{"compound": "zinc silicon nitride", "space_group": "R3m, no. 160", "method": "MACE-MPA-0 (machine-learned potential)", "atomic volume [Å³ per atom]": 11}
{"compound": "BaSrIn2O5", "space_group": "Cm, no. 8", "method": "SevenNet-0 (machine-learned potential)", "atomic volume [Å³ per atom]": 17}
{"compound": "In2GaAl2As5", "space_group": "R3m, no. 160", "method": "PET-OMAD-S (machine-learned potential)", "atomic volume [Å³ per atom]": 25}
{"compound": "ZrTaMo2Si8", "space_group": "C222, no. 21", "method": "PET-OMAD-S (machine-learned potential)", "atomic volume [Å³ per atom]": 14}
{"compound": "CsRb4Ca2As3", "space_group": "I4/mmm, no. 139", "method": "PET-MAD-S 1.6+D3(BJ) (machine-learned potential)", "atomic volume [Å³ per atom]": 36}
{"compound": "β-gallium selenide", "method": "PET-OMAD-S+D3(BJ) (machine-learned potential)", "atomic volume [Å³ per atom]": 23, "experiment": "volume 24.24 Å³/atom (diffraction)"}
{"compound": "Fe2PtNi9", "space_group": "P-3m1, no. 164", "method": "PET-OMat-S (machine-learned potential)", "atomic volume [Å³ per atom]": 11}
{"compound": "antimony trisulfide", "space_group": "C2/m, no. 12", "method": "SevenNet-0+D3(BJ) (machine-learned potential)", "atomic volume [Å³ per atom]": 23, "experiment": "Sb2S3 (Pnma): volume 24.37 Å³/atom (diffraction)"}
{"compound": "Ag3SnP7", "space_group": "P21/m, no. 11", "method": "MACE-MPA-0 (machine-learned potential)", "atomic volume [Å³ per atom]": 21, "experiment": "volume 19.82 Å³/atom (diffraction)"}
{"compound": "NaLaZr2O6", "space_group": "Imm2", "method": "MACE-MPA-0 (machine-learned potential)", "atomic volume [Å³ per atom]": 14}
{"compound": "tantalum phosphide", "space_group": "Fm-3m, no. 225", "method": "DFT (LDA)", "atomic volume [Å³ per atom]": 15}
{"compound": "Ga3AlN4", "space_group": "Cm", "method": "DFT-PBE", "atomic volume [Å³ per atom]": 11}